Simulation summary

Compound  Symmetry  Case  Method  Remark  Result  observed
HfPdRuGa  F-43m  on the lattice of HfPdNiGa  SCAN  -  DOS near EF (about ±0.2 eV) 0.613 states/eV per atom; average electron speed at the Fermi level 4.307 10⁵ m/s  -
MoCo7 intermetallic  P-6m2  -  HSEsol  -  net magnetic moment μ 1.4 μ_B/atom  -
C14H24N2NiO15P4  C2/c  under 2 GPa  rVV10  -  volume per atom 9 A^3/atom  C14H24N2NiO15P4 (C2/c) at ambient pressure: volume = 9.56 Å³/atom (293 K, diffraction)
Cd4SeSPo2  Aem2  -  DFT-LDA  doubtful: it includes the strain energy of another functional's geometry  ΔHf -0.4 eV/atom  -
tantalum tungsten titanium carbide Ta3WTi2C6  P-3m1  uniaxially strained by -0.5% along [11-20]  MACE-MPA-0 (machine-learned potential)  -  energy relative to the unstrained structure 0.381 meV/atom; uniaxial stress (+ tensile, − compressive) -2.272 GPa  -
lead mercury telluride PbHg2Te3  P-3m1  under 1 GPa  PBEsol+D3(BJ)  -  calculated band gap Eg 0.0 eV  -
Fe2Ga2O5  P-3m1  -  PBEsol+SOC  -  net magnetic moment μ 0.9 μ_B/atom  -
C13H11Br2N2Sb  Cm  +2% biaxial strain in the (001) plane  DD-r2SCANH  -  calculated band gap Eg 4.3 eV  -
yttrium selenide Y8Se3  R-3m  -  r²SCAN  -  lattice parameter along the a axis 3.847 Å; lattice parameter c 75.36 Å; theoretical density 4.889 g/cc; mean nearest-neighbour distance 3.124 Å  -
Hg4S3Se  P-4m2  -  GGA-PBEsol  -  polycrystalline shear modulus in the Voigt-Reuss-Hill approximation 14.95 GPa; E_Hill 41.30 GPa; elastic stiffness coefficient c11 84.36 GPa; elastic stiffness coefficient c12 36.81 GPa; elastic stiffness coefficient c13 52.43 GPa; elastic stiffness coefficient c33 68.11 GPa  -
Y2Co4In3 intermetallic  P-3m1  -  GGA-PBEsol  -  ΔHf -0.1 eV/atom  -
Mo4AlGeC2  P-6m2  biaxially strained by -2.4% in the (10-10) plane  r2SCAN+rVV10  -  volume per atom 13 A^3/atom  -
magnesium cadmium iodide Mg2CdI6  C2/m  -  DFT-LDA  -  conduction-band effective mass 0.51 m_0  -
Zn7S3Se4  Imm2  +1% biaxial strain in (001), no Poisson relaxation  MACE-MPA-0+D3(BJ) (machine-learned potential)  -  energy relative to the unstrained structure 1.954 meV/atom; ⟨σ∥⟩ (tension positive) 1.429 GPa  -
delafossite ScCuO2  R-3m  +4.5% biaxial strain in the (11-20) plane, other dimensions held  GGA-PBEsol  doubtful  hole conductivity effective mass (directional harmonic mean) 1.048 m_0  -
LaGaO3  Pm-3m  -  DFT-LDA  -  conduction-band effective mass 0.58 m_0  -